Calculated properties

## ordered WTe0.5Se1.5 (space group No. 194)
r2SCAN+rVV10 results
mean atomic volume: 22.1 Å^3/atom

## MnO8P2SrZn (space group No. 2)
r2SCAN+U results
mean atomic volume: 12.2 Å^3/atom

## lithium technetium oxide (LiTcO4) (space group No. 63)
DFT-r2SCAN results
mean atomic volume: 13.1 Å^3/atom

## copper niobium oxide (CuNb2O6) (space group No. 15)
DFT-HSE06 results
mean atomic volume: 12.4 Å^3/atom
experiment: CuNb2O6 (Pbcn): volume = 11.26 Å³/atom (diffraction)

## lithium calcium vanadium oxide (LiCa5V3O9) (space group No. 1)
DFT-HSE06 results
mean atomic volume: 11.7 Å^3/atom

## manganese iron silicide (Mn2Fe7Si3) (space group No. 156)
DFT-r2SCAN results
mean atomic volume: 11.2 Å^3/atom

## Ra2P2S6 (space group P31m), no spin
r2SCAN+rVV10 results
mean atomic volume: 25.5 Å^3/atom

## hafnium niobium sulfide (HfNbS3) (space group No. 12)
DFT-r2SCAN results
mean atomic volume: 19.3 Å^3/atom

## VW12Pb intermetallic (space group No. 139)
DFT-r2SCAN results
mean atomic volume: 16.6 Å^3/atom

## HgCd7Te8 (space group F-43m)
HSE06+D3 results
mean atomic volume: 33.5 Å^3/atom

## barium niobium oxide (Ba4Nb12O19) (space group No. 139)
DFT-r2SCAN results
mean atomic volume: 13.7 Å^3/atom

## ThFe5 intermetallic (space group No. 191)
DFT-r2SCAN results
mean atomic volume: 15.3 Å^3/atom
experiment: volume = 15.34 Å³/atom (diffraction)

## Zr2WCd2 intermetallic (space group No. 139)
DFT-r2SCAN results
mean atomic volume: 20.6 Å^3/atom

## Y2MgPdO6 (space group P21/c)
DFT-r2SCAN results
mean atomic volume: 11.4 Å^3/atom

## Ti6Re2Os3Hg5 intermetallic (space group No. 115)
r2SCAN+rVV10 results
mean atomic volume: 17.7 Å^3/atom

## Mn3Fe9Sn8 intermetallic (space group No. 166)
DFT-r2SCAN results
mean atomic volume: 17.0 Å^3/atom